First-principles data

According to DFT (PBE), palladium diarsenide (PdAs2) (Pa-3) has an atomic volume of 18.7 A^3/atom. Experimentally, PdAs2 (Pa-3) has a volume of 17.87 Å³/atom (diffraction). At the rSCAN level, elemental bismuth (Bi) (P4/nmm) shows an atomic volume of 34.5 A^3/atom. In experiments on Bi (R-3m), the volume is 35.39 Å³/atom (diffraction). At the MACE-MPA-0 (machine-learned potential) level, ScAl2Sb3 (P-6m2) shows an atomic volume of 24.2 A^3/atom. At the DFT (PBEsol) level, chalcopyrite copper aluminum selenide shows an atomic volume of 21.3 A^3/atom. Experiment gives it a volume of 21.54 Å³/atom (diffraction). At the PET-OMat-S+D3(BJ) (machine-learned potential) level, Al4Se3S (Cm) shows an atomic volume of 23.7 A^3/atom. According to PW91, KO4Br (I41/a) has an atomic volume of 17.0 A^3/atom. In the lab, KO4Br (Pnma) shows a volume of 16.50 Å³/atom (diffraction). At the DFT (PBE) level, silver bismuth sulphide (AgBiS2) (R-3m) shows an atomic volume of 22.6 A^3/atom. When AgBiS2 (P-3m1) is measured, the volume is 22.79 Å³/atom (diffraction). According to DFT (PBE), NiCoIrAl3 (P4mm) has an atomic volume of 12.6 A^3/atom. At the PBE+D3(BJ) level, ordered W0.5Mo0.5S2 (P-3m1) ((0001) in-plane biaxial strain of +1%) shows an atomic volume of 17.6 A^3/atom. According to GFN1-xTB (tight binding), zirconium(IV) selenide (ZrSe2) (P21/c) has an atomic volume of 23.3 A^3/atom. According to MACE-MPA-0+D3(BJ) (machine-learned potential), VSnS4 (P3m1) ((0001) in-plane biaxial strain of -1.5%) has an atomic volume of 19.2 A^3/atom. According to DFT-LDA, SnPtS4 (P2/m) has an atomic volume of 19.1 A^3/atom. According to DFT (PBEsol), Ru (Fm-3m) has an atomic volume of 13.3 A^3/atom. Experiment gives Ru (P63/mmc) a volume of 13.57 Å³/atom (diffraction). At the PET-OMat-S (machine-learned potential) level, ordered Hf0.8Zr0.2C (I4/mmm) ((001) in-plane biaxial strain of -1.5%) shows an atomic volume of 12.3 A^3/atom. At the DFT (PBEsol) level, β-copper(II) diphosphate (C2/m) (external pressure of 3 GPa) shows an atomic volume of 10.7 A^3/atom. Measurements on Cu2P2O7 (C2/m) at ambient pressure find a volume of 10.91 Å³/atom (diffraction). According to PBE+D3, Al4As3Bi (P3m1) has an atomic volume of 25.4 A^3/atom. At the DFT (PBE) level, LiSbSe2 (R-3m) shows an atomic volume of 23.5 A^3/atom. According to DFT (PBEsol), hexagonal gallium mononitride (external pressure of 10 GPa) has an atomic volume of 10.8 A^3/atom. Measurements on GaN (P63mc) at ambient pressure find a volume of 11.52 Å³/atom (diffraction). At the PET-OMat-S (machine-learned potential) level, Sn2FeNbO6 (Pmm2) shows an atomic volume of 14.4 A^3/atom. According to GFN1-xTB (tight binding), In6PNAs4 (Pmm2) ((001) in-plane biaxial strain of -2.4%) has an atomic volume of 24.9 A^3/atom. According to r2SCAN meta-GGA, HgZn2SeTe2 (P3m1) (+4.5% biaxial strain in the (10-10) plane) has an atomic volume of 30.3 A^3/atom. At the DFT (PBEsol) level, ordered W0.5Mo0.5N (P3m1) ((0001) in-plane biaxial strain of +2%) shows an atomic volume of 10.2 A^3/atom. According to WC, niobium monoarsenide (NbAs) (I41md) has an atomic volume of 17.3 A^3/atom. Experiment gives it a volume of 17.39 Å³/atom (diffraction). According to DFT-LDA, ordered AlP0.5Sb0.5 (R3m) ((10-10) in-plane biaxial strain of -1.5%) has an atomic volume of 23.8 A^3/atom. According to PET-MAD-S 1.6 (machine-learned potential), platinum monosilicide (PtSi) (Pm-3m) (external pressure of 12 GPa) has an atomic volume of 13.6 A^3/atom. In experiments on PtSi (Pnma) at ambient pressure, the volume is 14.95 Å³/atom (diffraction). According to PET-OMat-S (machine-learned potential), SrAg2Si2 (I4/mmm) has an atomic volume of 20.5 A^3/atom. As measured, it has a volume of 20.11 Å³/atom (diffraction). According to PET-MAD-S 1.6 (machine-learned potential), wurtzite aluminium arsenide (P63mc) has an atomic volume of 23.0 A^3/atom. When AlAs (F-43m) is measured, the volume is 22.67 Å³/atom (diffraction). According to DFT (PBE), HfZrNbN3 (P3m1) ((10-10) in-plane biaxial strain of +3.6%) has an atomic volume of 12.0 A^3/atom. According to MACE-MPA-0 (machine-learned potential), Ba2ZrSnO6 (P4/mmm) (external pressure of 8 GPa) has an atomic volume of 14.3 A^3/atom. According to rev-vdW-DF2, Pb4SSeTe2 (C2/m) (-0.75% uniaxial strain along [100]) has an atomic volume of 32.3 A^3/atom. At the r2SCAN meta-GGA level, TaWMoN3 (R3) ((0001) in-plane biaxial strain of +4.5%) shows an atomic volume of 11.1 A^3/atom. At the DFT (PBEsol) level, strontium zirconium trioxide (SrZrO3) (P4mm) shows an atomic volume of 14.2 A^3/atom. In experiments on SrZrO3 (Pnma), the volume is 13.79 Å³/atom (diffraction).